{"compound": "BiMgZn", "space_group": "C2/m", "system": "2D sheet, 1 layer thick", "method": "r2SCAN+D3(BJ)", "theoretical band gap [eV]": 0.00}
{"compound": "Ag2Al3", "space_group": "R-3m", "method": "HSE06", "theoretical band gap [eV]": 0.00}
{"compound": "ordered In0.5Ga0.5As", "space_group": "Cmmm", "method": "BEEF-vdW", "theoretical band gap [eV]": 0.00, "lab value": "In0.5Ga0.5As (alloy, F-43m): band gap 0.72 eV (polycrystal, 300 K, direct, n = 5e16 to 2.5e18 cm-3, photoconductivity)"}
{"compound": "Ba3Pd2Zn4(001) slab", "space_group": "C2/m", "system": "8.8 Å thick film", "method": "r²SCAN", "theoretical band gap [eV]": 0.00}
{"compound": "Mo2NbS5Se", "space_group": "Cm", "method": "r2SCAN+D3(BJ)", "theoretical band gap [eV]": 0.00}
{"compound": "Ca2Sc3InO8", "space_group": "Cm", "method": "evGW@r2SCAN", "theoretical band gap [eV]": 6.22}
{"compound": "AlB2Ga2P5", "space_group": "Cm", "method": "HSE06", "theoretical band gap [eV]": 1.41}
{"compound": "ZrCuGa", "space_group": "Pnma", "system": "(010) surface, 8.3 Å film", "method": "LDA", "theoretical band gap [eV]": 0.00}
{"compound": "GdKTe4(100) slab", "space_group": "P4/nbm", "system": "13.5 Å thick film", "method": "HSE06", "theoretical band gap [eV]": 1.40}
{"compound": "CuIr2Zn3", "space_group": "P2/m", "method": "PBEsol", "remark": "doubtful: it relaxed to a cell whose proportions differ from the given one's by over 8%", "theoretical band gap [eV]": 0.00}
{"compound": "Cl2K", "space_group": "C2/m", "method": "HSE06", "theoretical band gap [eV]": 4.37}
{"compound": "O4Sn3(100) slab", "space_group": "Pbam", "system": "10.9 Å thick film", "method": "GW (G0W0 from r2SCAN)", "theoretical band gap [eV]": 2.33, "lab value": "O4Sn3 (phase not stated): optical gap 2.62 eV (hydrothermally grown microspheres)"}
{"compound": "AuMg4Pd3", "space_group": "R-3m", "method": "HSE06", "theoretical band gap [eV]": 0.00}
{"compound": "hexagonal In2S4Zn", "space_group": "P6_3mc", "system": "2D sheet, 2L", "method": "rev-vdW-DF2", "theoretical band gap [eV]": 0.00, "lab value": "In2S4Zn (hexagonal layered, P63mc): optical gap 2.98 eV (few layers, 2 layers, optical absorption)"}
{"compound": "PtSi2Zr(001) slab", "space_group": "Cmcm", "system": "7.8 Å thick film", "method": "r2SCAN+SOC", "theoretical band gap [eV]": 0.00}
{"compound": "GeHf6Sn2(10-10) slab", "space_group": "P-62m", "system": "6.5 Å thick film", "method": "HSE06", "theoretical band gap [eV]": 0.00}
{"compound": "F2O6P2Zr", "space_group": "P-3m1", "method": "r2SCAN+D3(BJ)", "theoretical band gap [eV]": 4.81}
{"compound": "Cu4Ge2HgSe6Te2Zn", "space_group": "Amm2", "method": "HSE06", "theoretical band gap [eV]": 0.29}
{"compound": "ScIr2Ga4", "space_group": "R-3m", "method": "HSE06", "theoretical band gap [eV]": 0.00}
{"compound": "GeSeTe", "space_group": "C2/m", "system": "sheet, 2 layers", "method": "HSE06+D3(BJ)", "theoretical band gap [eV]": 0.00}
{"compound": "CdRbSe2Tl(010) slab", "space_group": "C2/m", "system": "6.6 Å thick film", "method": "PBEsol+D3(BJ)", "theoretical band gap [eV]": 1.62}
{"compound": "C2InSZr4(11-20) slab", "space_group": "P-6m2", "system": "8.4 Å thick film", "method": "HSE06", "theoretical band gap [eV]": 0.00}
{"compound": "BiGeNaTe3(11-20) slab", "space_group": "P3m1", "system": "8.6 Å thick film", "method": "HISS", "theoretical band gap [eV]": 1.56}
{"compound": "CdZnO2", "space_group": "Cmc21", "system": "(010) surface, 6.3 Å film", "method": "HSE06", "theoretical band gap [eV]": 1.64}
{"compound": "Ag2Al4La3", "system": "(001) slab, thickness t ≈ 8 Å (ordered-cell indices), In substitution at the outermost Al sites", "method": "HSE12s", "theoretical band gap [eV]": 0.00}
{"compound": "HfTiSnSe5S", "space_group": "Cm", "method": "GAM", "theoretical band gap [eV]": 0.28}
{"compound": "AgAsLi2S4(100) slab", "space_group": "I-42m", "system": "11.1 Å thick film", "method": "HSE06", "theoretical band gap [eV]": 2.38}
{"compound": "AcCsS2(11-20) slab", "space_group": "R-3m", "system": "4.4 Å thick film", "method": "HSEsol", "theoretical band gap [eV]": 3.44}
{"compound": "BiHfSbZr", "system": "(11-20) slab, thickness ≈ 10 Å", "method": "HSE03", "theoretical band gap [eV]": 0.00}
{"compound": "As3Ga6In2PSb4", "space_group": "Fmm2", "method": "B1WC", "theoretical band gap [eV]": 0.49}
{"compound": "Hf2S6Sn", "space_group": "P-31m", "method": "HSE06+D3", "theoretical band gap [eV]": 1.48}
{"compound": "CsRbHCl", "space_group": "R3m", "method": "r2SCAN+D3(BJ)", "theoretical band gap [eV]": 3.62}